First-principles data

Li2SnGeS4 (Cm), -1% biaxial strain in the (100) plane
functional: LAK
volume per atom: 22.2 Å³ per atom

LiMgPtPb (F-43m)
functional: r2SCAN
volume per atom: 17.9 Å³ per atom

MgV2P2O10 (#12), [010] axis strained uniaxially by +1%
functional: HSE06
volume per atom: 11.7 Å³ per atom

polar orthorhombic zirconia
functional: r2SCAN
volume per atom: 11.4 Å³ per atom
lab value: volume = 11.28 Å³/atom (diffraction)

LaRuPbSi (P21/m)
functional: PBEsol
volume per atom: 21.9 Å³ per atom

KNaTl2Cl8 (#82), [100] axis strained uniaxially by -3%
functional: MACE-MPA-0 (machine-learned potential)
volume per atom: 31.2 Å³ per atom

Pb2UP2O10 (#12)
functional: r2SCAN
volume per atom: 16.1 Å³ per atom
lab value: Pb2UP2O10 (P-1): volume = 15.35 Å³/atom (diffraction)

C4H6N6O3 (#15), -1.2% (001) biaxial strain
functional: rVV10
volume per atom: 9.4 Å³ per atom
lab value: unstrained C4H6N6O3 (C2/c): volume = 9.76 Å³/atom (100 K, diffraction)

Ag2S (Cmcm)
functional: HSE06
remark: doubtful: it relaxed to a cell whose proportions differ from the given one's by over 8%
volume per atom: 22.4 Å³ per atom
lab value: Ag2S (P21/c): volume = 17.97 Å³/atom (diffraction)

MoRh (P4/mmm), -2.4% biaxial strain in the (001) plane
functional: OFR2
volume per atom: 13.9 Å³ per atom

palladium
functional: PET-MAD-S 1.6 (machine-learned potential)
volume per atom: 14.9 Å³ per atom
lab value: volume = 14.71 Å³/atom (diffraction)

MgIn7La4Pt2Li2 (P1), -1.5% biaxial strain in the (001) plane
functional: PET-OMAD-S (machine-learned potential)
volume per atom: 22.9 Å³ per atom

RuCu3Al5 (I-4m2)
functional: r2SCAN
volume per atom: 15.4 Å³ per atom

rutile manganese dioxide, +1.5% (001) biaxial strain
functional: MACE-MPA-0 (machine-learned potential)
volume per atom: 10.0 Å³ per atom
lab value: unstrained MnO2 (P42/mnm): volume = 9.25 Å³/atom (diffraction)

PbHg2SSe2 (Cmc21)
functional: LDA
volume per atom: 29.4 Å³ per atom

W5Mo4Fe (#123)
functional: PBEsol
volume per atom: 15.1 Å³ per atom

Cd2Mg4S3Se3 (P3m1)
functional: HSE12s
volume per atom: 25.2 Å³ per atom

MnSn2TaO8 (#35)
functional: PBEsol
volume per atom: 11.7 Å³ per atom

Co4Ni (#71), +0.8% (100) biaxial strain
functional: EAM (force field)
volume per atom: 11.8 Å³ per atom

Na2ScInCl6 (R3), +0.75% uniaxial strain along [1-100]
functional: PBEsol
volume per atom: 26.4 Å³ per atom

C12H12N2Te2 (#2), [001] axis strained uniaxially by -1.2%
functional: rVV10
volume per atom: 11.2 Å³ per atom
lab value: unstrained C12H12N2Te2 (P-1): volume = 11.63 Å³/atom (93 K, diffraction)

C6H6N2OS2 (#4), at p = 2 GPa
functional: SevenNet-0+D3(BJ) (machine-learned potential)
remark: doubtful: it relaxed to a cell whose proportions differ from the given one's by over 8%
volume per atom: 9.4 Å³ per atom
lab value: C6H6N2OS2 (P21) at ambient pressure: volume = 11.79 Å³/atom (203 K, diffraction)

In4NPAs2 (#115)
functional: SCAN
volume per atom: 23.9 Å³ per atom

Li5HF4 (#166), +1.5% (0001) biaxial strain
functional: PET-MAD-S 1.6+D3(BJ) (machine-learned potential)
volume per atom: 8.0 Å³ per atom